Computed values

WC predicts that epsilon-Ag3Sn in Pmmn (+1% biaxial strain in the (001) plane) has a density of states within about 0.2 eV of the Fermi level of 0.256 states/eV per atom.
r2SCAN meta-GGA gives tetragonal Y2TaVO8 in #119 an electron effective mass of 1.65 m_e.
PET-OMat-S (machine-learned potential) predicts that RbZnAs in P63/mmc (remark: without LO-TO splitting) has a highest zone-center phonon of 218 cm-1.
DFT-LDA gives tetragonal CuAl2Se4 in #121 a density of states within about 0.2 eV of the Fermi level of 0.512 states/eV per atom.
HSE06 hybrid DFT predicts that rhombohedral Sc6TaO12 in #148 (remark: doubtful: the average over energy may be far from the value at the Fermi level itself, and can even change the other way) has a density of states within about 0.4 eV of the Fermi level of 0.442 states/eV per atom.
r2SCAN meta-GGA predicts that Rb2AsOF5 in I4mm (remark: without LO-TO splitting) has a highest zone-center phonon of 874 cm-1.
vdW-DF-cx predicts that orthorhombic BaPdSb2 in #63 has a volume of 27.7 Å³/atom.
DFT (PBEsol) gives rhombohedral silicon dioxide in #155 (at 10 GPa) a volume of 13.6 Å³/atom. When SiO2 (P3121) at ambient pressure is measured, the volume is 12.56 Å³/atom (diffraction).
DFT (PBEsol) gives Cu3Si in I4/mmm a resistivity times mean free path, ρλ (in the basal plane) of 8.856 10⁻¹⁶ Ω m² and a resistivity times mean free path, ρλ (along c) of 10.77 10⁻¹⁶ Ω m².
SCAN+rVV10 gives KPtO6I in P312 (+1.5% biaxial strain in the (11-20) plane, other dimensions held) a calculated band gap of 2.41 eV.
SevenNet-0+D3(BJ) (machine-learned potential) gives rhombohedral WSTe in #160 (-1% biaxial strain in the (0001) plane) an energy relative to the unstrained cell of 2.129 meV/atom and a mean in-plane stress, positive in tension of -1.756 GPa.
PET-OMAD-S (machine-learned potential) gives FeB-type titanium monosilicide in #62 (remark: without LO-TO splitting) a highest zone-center phonon of 457 cm-1.
r2SCAN+D4 gives orthorhombic ordered GaP0.4Sb0.6 in #44 a calculated band gap of 0.53 eV. When GaP0.4Sb0.6 (alloy, zinc blende, F-43m) is measured, the band gap is 1.04 eV (film, 300 K, spectroscopic ellipsometry).
r2SCAN meta-GGA gives tetragonal Mg4SSe2Te in #115 (+0.8% uniaxial strain along [110]) (remark: without LO-TO splitting) a highest zone-center phonon of 341 cm-1.
DFT-LDA predicts that orthorhombic Sr2IrPtCN in #22 has a volume of 18.4 Å³/atom.
PET-OMAD-S+D3(BJ) (machine-learned potential) gives SnCl4 in I-42m (remark: without LO-TO splitting) a highest zone-center phonon of 381 cm-1.
r2SCAN meta-GGA predicts that FeB-type manganese monoboride in #62 (-1% biaxial strain in the (100) plane) has a longest distance from Mn to its first shell of neighbours of 2.207 Å and a strain normal to the (100) plane of 0.827 %.
HISS gives orthorhombic PbCd2S3 in #44 (+3% uniaxial strain along [001]) a calculated band gap of 2.64 eV.
r2SCAN meta-GGA predicts that tetragonal Sc2MnFeAu8 in #139 has a volume of 17.4 Å³/atom.
PET-OMat-S (machine-learned potential) predicts that RhAu2Zn3 in P4/mmm has a volume of 15.4 Å³/atom.
DD-r2SCANH gives tetragonal AuIn4AlSe8 in #111 a calculated band gap of 1.27 eV.
rev-vdW-DF2 predicts that InAl3As4 in P3m1 has a volume of 24.6 Å³/atom.
GAM gives tetragonal ZrPb2CGe2 in #119 a formation energy of 1.00 eV/atom.
HSE06 hybrid DFT predicts that cubic Ba2MgSeO6 in #225 has an electron effective mass of 0.35 m_e.